At the DFT-PBEsol level, Sb2Te3 (Fdd2) shows an average volume per atom of 32 Å3/atom. As measured, Sb2Te3 (R-3m) has a volume of 31.97 Å³/atom (302 K, diffraction).